First-principles data

## InScTe3 (Cm), sheet, 1L
SevenNet-l3i5+D3(BJ) (machine-learned potential) results
formation energy: -0.64 eV atom⁻¹

## L12 TaCo3
DFT-r2SCAN results
formation energy: -0.08 eV atom⁻¹

## WMoN (Imma)
revPBE results
remark: doubtful: it includes the strain energy of another functional's geometry
formation energy: -0.08 eV atom⁻¹

## CsNiCl3 (P63/mmc)
DFT (LDA) results
remark: doubtful: it includes the strain energy of another functional's geometry
formation energy: -1.39 eV atom⁻¹

## WC-type tantalum monocarbide
DFT-PBE results
remark: doubtful: it includes the strain energy of another functional's geometry
formation energy: -0.22 eV atom⁻¹
lab value: TaC (Fm-3m): formation enthalpy = -34.3 kcal/mol (298 K)

## MnP-type PtGe (Pnma)
DFT-PBEsol results
remark: doubtful: it includes the strain energy of another functional's geometry
formation energy: -0.50 eV atom⁻¹
lab value: formation enthalpy = -91 kJ/mol (by direct synthesis calorimetry)

## chalcopyrite CuGaSe2 (I-42d)
SevenNet-l3i5 (machine-learned potential) results
formation energy: -0.48 eV atom⁻¹
lab value: formation enthalpy = -316.6 kJ/mol

## ZrTiS2Se2 (P-3m1)
PBE+D3(BJ) results
formation energy: -1.38 eV atom⁻¹